Computed values

Compound; Space group; Case; Theory; Remark; V/N [Å³/atom]; experimental value
Al2GaNSb2; Imm2, orthorhombic; -; PET-OMAD-S (machine-learned potential); -; 21.4; -
SiC; P3m1, trigonal; -; DFT-PBE; -; 11.1; SiC (R3m): volume 10.33 Å³/atom (diffraction)
PtTi3Si4; Pm, monoclinic; -0.8% equibiaxial strain in (001); DFT-PBEsol; -; 14.5; -
WO3; Pm-3m, cubic; +1.5% equibiaxial strain in (001); BLYP; -; 14.9; unstrained WO3 (P21/c): volume 13.22 Å³/atom (diffraction)
Pb2SrBaO6; P4/mmm, tetragonal; -; SevenNet-0 (machine-learned potential); -; 16.2; -
Sn4S2SeTe; Pm; -0.5% biaxial strain in the (100) plane; rev-vdW-DF2; -; 27.6; -
AlB3As4; Pmm2, orthorhombic; -; GFN1-xTB (tight binding); -; 17.8; -
Sn2GeSiO8; Pm, monoclinic; +1.5% equibiaxial strain in (001); PBE+D3(BJ); -; 10.8; -
Fe2Li2F7; Imm2, orthorhombic; -; PBE+U; -; 12.9; -
PbGeO2; Cmc21; -; DFT-PBEsol; -; 16.5; -
B33 ZrCu; -; -1.5% equibiaxial strain in (100); EAM (force field); doubtful: it relaxed to a cell whose proportions differ from the given one's by over 8%; 17.9; -
VZrC2; R-3m, rhombohedral; -; DFT-PBE; -; 10.9; -
calcite-type GaBO3; R-3c; -1.5% uniaxial strain along [1-100]; PET-OMAD-S (machine-learned potential); -; 8.6; unstrained GaBO3 (R-3c): volume 8.53 Å³/atom (100 K, diffraction)
CdCa3O4; Cmmm, orthorhombic; -; PET-OMAD-S (machine-learned potential); -; 13.3; -
β-Si3N4; P63/m; +1% uniaxial strain along [11-20]; GFN1-xTB (tight binding); -; 11.4; unstrained Si3N4 (P63/m): volume 10.39 Å³/atom (200 K, diffraction)
CuAu-ordered Ga2AsSb; P-4m2; +3% biaxial strain in the (001) plane; PET-OMat-S (machine-learned potential); -; 27.7; -